First-principles data

Boltzmann equation in r²SCAN predicts that monoclinic BiNb3NiO13Pb3 in Pc, no. 7 (temperature: 300) has an average frequency-normalised phonon broadening at 300 K at the r2SCAN level of 4.1 % and a relative coherence contribution to the lattice thermal conductivity at 300 K (r2SCAN) of 51 %. r²SCAN gives Sc3Hf3Os4Ir2 in P-3m1 a lowest principal value of ρe-ph at 300 K from the r2SCAN functional of 2.45 μΩ·cm, a resistivity anisotropy ρ_max/ρ_min (r2SCAN) of 1.01, an electrical resistivity due to phonon scattering at 77 K, calculated with Ziman's formula and the r2SCAN functional of 0.40 μΩ·cm, a phonon-limited (1/ρ)(dρ/dT) at T = 300 K from r2SCAN of 0.363 % per K, a τ_Drude(300 K) of 85.3 fs and an unscreened plasma frequency ωp from the r²SCAN functional of 4.83 eV. vdW-DF3-opt2 predicts that 1T-niobium(IV) telluride has a mean atomic volume of 26.3 Å³/atom. Measurements on NbTe2 (C2/m) find a volume of 26.20 Å³/atom (diffraction). r²SCAN+D4 gives Sb2OTe2 in R-3m a net spin moment of 0.00 Bohr magnetons per atom.